{"compound": "Sc4S", "space_group": "No. 166", "system": "external pressure of 1 GPa", "method": "MACE-MPA-0 (machine-learned potential)", "remark": "without LO-TO splitting", "highest Γ-point phonon frequency [cm^-1]": 330}
{"compound": "AgIn3As2S2", "space_group": "No. 115", "system": "external pressure of 1.5 GPa", "method": "DFT (r2SCAN)", "remark": "without LO-TO splitting", "highest Γ-point phonon frequency [cm^-1]": 296}
{"compound": "SO2", "space_group": "No. 1", "method": "PET-MAD-S 1.6+D3(BJ) (machine-learned potential)", "remark": "without LO-TO splitting", "highest Γ-point phonon frequency [cm^-1]": 1310, "measured": "SO2 (Aea2): highest zone-centre phonon = 1322 cm⁻¹ (infrared absorption)"}
{"compound": "Lu2Hf2O7", "space_group": "No. 12", "method": "DFT (PBEsol)", "remark": "without LO-TO splitting", "highest Γ-point phonon frequency [cm^-1]": 870}
{"compound": "1T-PtS2", "system": "ε_biax = -1.5% in the (10-10) plane", "method": "HSE06+D3", "remark": "without LO-TO splitting", "highest Γ-point phonon frequency [cm^-1]": 356, "measured": "PtS2 (P-3m1): highest zone-centre phonon = 343 cm⁻¹ (film, Raman)"}
{"compound": "CsZn4P2As", "space_group": "No. 123", "system": "with the lattice vectors of CsCd4P2As", "method": "DFT (PBEsol)", "remark": "without LO-TO splitting", "highest Γ-point phonon frequency [cm^-1]": 242}
{"compound": "In2BiS", "space_group": "R-3m", "method": "hybrid DFT (HSE06)", "remark": "doubtful: it relaxed to a cell whose proportions differ from the given one's by over 8%; without LO-TO splitting", "highest Γ-point phonon frequency [cm^-1]": 116}
{"compound": "ZrPt2S3Se3", "space_group": "No. 156", "method": "rVV10", "remark": "without LO-TO splitting", "highest Γ-point phonon frequency [cm^-1]": 307}
{"compound": "orthorhombic PtSi", "space_group": "No. 62", "system": "ε_biax = +1.5% in the (100) plane", "method": "DFT (r2SCAN)", "remark": "without LO-TO splitting", "highest Γ-point phonon frequency [cm^-1]": 402}
{"compound": "Ag2Cu2Sn", "space_group": "No. 107", "method": "MACE-MPA-0 (machine-learned potential)", "remark": "without LO-TO splitting", "highest Γ-point phonon frequency [cm^-1]": 161}
{"compound": "Sc2InAlN4", "space_group": "No. 156", "system": "external pressure of 8 GPa", "method": "DFT (PBEsol)", "remark": "without LO-TO splitting", "highest Γ-point phonon frequency [cm^-1]": 751}
{"compound": "Mo3S3Se2Te", "space_group": "No. 156", "system": "-0.8% strain applied along the [1-100] axis", "method": "PET-OMAD-S+D3(BJ) (machine-learned potential)", "remark": "without LO-TO splitting", "highest Γ-point phonon frequency [cm^-1]": 444}
{"compound": "GaAlB2P4", "space_group": "No. 38", "method": "DFT-LDA", "remark": "without LO-TO splitting", "highest Γ-point phonon frequency [cm^-1]": 678}
{"compound": "BaCu2P2", "space_group": "No. 139", "method": "DFT (PBEsol)", "remark": "without LO-TO splitting", "highest Γ-point phonon frequency [cm^-1]": 292}
{"compound": "Cu3In2", "space_group": "No. 164", "method": "DFT (PBEsol)", "remark": "without LO-TO splitting", "highest Γ-point phonon frequency [cm^-1]": 203}
{"compound": "ScZrCu6", "space_group": "No. 123", "method": "PET-OMat-S (machine-learned potential)", "remark": "without LO-TO splitting", "highest Γ-point phonon frequency [cm^-1]": 232}